DFT results

formula & symmetry & experimental value & method & remark & theoretical band gap [eV] \\
\hline
antiperovskite Mg3SbN & - & Mg3SbN (Pm-3m): smallest direct gap = 1.3 eV (film, 295 K, optical absorption onset) & r²SCAN & - & 1.22 \\
SrMo2O4 & I41/amd & - & r2SCAN+U & - & 2.69 \\
tetragonal TlAuF4 & I4/mcm, no. 140 & - & HSE06 & - & 3.36 \\
NaDyS2 & R-3m & - & HSE06 & 4f levels left out & 3.09 \\
defect chalcopyrite magnesium gallium selenide & - & band gap = 2.96 eV (defect chalcopyrite-like, tetragonal, powder, 300 K, UV-Vis-NIR diffuse reflectance) & HSE06+D3 & - & 3.06 \\
cubic ordered SrHf0.5Zr0.5O3 & Fm-3m, no. 225 & - & HSE06 & - & 5.10 \\
hexagonal BaYO(BO3) & P-6, no. 174 & - & DD-r2SCANH with spin-orbit coupling & - & 6.87 \\
Ba2CeWO6 & Fm-3m & - & HSE06 & - & 0.47 \\